At the LDA (VWN) level, ZnCuHfSc (P4mm) shows a near-Fermi-level density of states (DOS, window half-width ≈ 0.2 eV) of 1.130 states/eV per atom.
According to HSE06 hybrid DFT, Hg4Mg2Se5S (Cm) (under biaxial strain of +0.75% in the (100) plane) has a unit cell dimension a of 7.346 Å, a lattice parameter b of 12.93 Å, a lattice constant c of 7.057 Å, a mass density of 6.330 g/cm³, an average distance from each atom to its closest neighbor of 2.571 Å and a distance from selenium to the closest atom in its first coordination shell of 2.575 Å.
According to MEAM (force field), Ni2CoFe (P4/mmm) (under biaxial strain of -1% in the (001) plane) (remark: without LO-TO splitting) has an ω_max(Γ) of 310 cm-1.
In the lab, ZnO (P63mc) shows a highest zone-centre phonon of 552 cm⁻¹ (the silent B1 mode, at 10 K, by inelastic neutron scattering, on a single crystal). At the DFT (PBEsol) level, zinc(II) oxide (P3m1) (remark: without LO-TO splitting) shows an ω_max(Γ) of 539 cm-1.
At the r2SCAN meta-GGA level, ScK2RbCl6 (R-3) (+1.5% [11-20] uniaxial strain) (remark: without LO-TO splitting) shows an ω_max(Γ) of 284 cm-1.
According to DFT (PBEsol), bismuth oxyselenide (I4/mmm) (remark: without LO-TO splitting) has an ω_max(Γ) of 433 cm-1.
According to HSE06 hybrid DFT, AlCuZnHf (F-43m) has a longitudinal wave speed cL in a polycrystal of 4.450 km s⁻¹, a vt (polycrystal) of 2.166 km s⁻¹ and a Debye temperature from elastic constants of 290.1 K.
According to MACE-MPA-0 (machine-learned potential), Y2NiN2 (I4/mmm) has an elastic constant C44 of 57.37 GPa, a Poisson's ratio νH in the Hill approximation of 0.267, a longitudinal wave speed cL in a polycrystal of 6.458 km s⁻¹, a vt (polycrystal) of 3.642 km s⁻¹ and a Debye temperature from elastic constants of 496.0 K.
At the DFT (PBEsol) level, Ni2YCaAs2 (P-3m1) shows a near-Fermi-level density of states (DOS, window half-width ≈ 0.2 eV) of 0.471 states/eV per atom, an isotropic shear modulus μ (Hill approximation) of 48.35 GPa, a Hill-averaged Young's modulus of 124.3 GPa, an elastic constant C11 of 201.6 GPa, an elastic constant C12 of 102.1 GPa and an elastic constant C13 of 50.59 GPa.
According to DFT (PBEsol), Hf2Ta2C3N (Pmmm) has a unit cell dimension a of 3.194 Å, a lattice parameter b of 4.466 Å, a lattice constant c of 6.402 Å, a mass density of 13.98 g/cm³ and an average distance from each atom to its closest neighbor of 2.217 Å.
At the optB88-vdW level, Zn5Hg3S5Se3 (P3m1) shows a computed band gap of 0.00 eV.
At the MACE-MPA-0 (machine-learned potential) level, CuIrMg4Ge2 (P-6m2) shows a lowest zone-centre optic mode frequency (negative when imaginary) of 70.96 cm-1.
At the DFT (PBEsol) level, Sc6Mg2NO (Fm-3m) shows a cell volume per atom of 17.7 A^3/atom.
At the DFT (PBEsol) level, orthorhombic nickel germanide (under biaxial strain of -1% in the (001) plane) (remark: without LO-TO splitting) shows an ω_max(Γ) of 285 cm-1.
When unstrained CuCeGe (P63/mmc) is measured, the volume is 21.28 Å³/atom (diffraction). At the r2SCAN meta-GGA level, CuCeGe (P6_3/mmc) (under biaxial strain of -0.8% in the (0001) plane) shows a cell volume per atom of 21.0 A^3/atom.
According to EV93, ZnAg2Cl4 (I-42m) has a harmonic average of the effective mass of holes over crystal directions of 1.435 m0.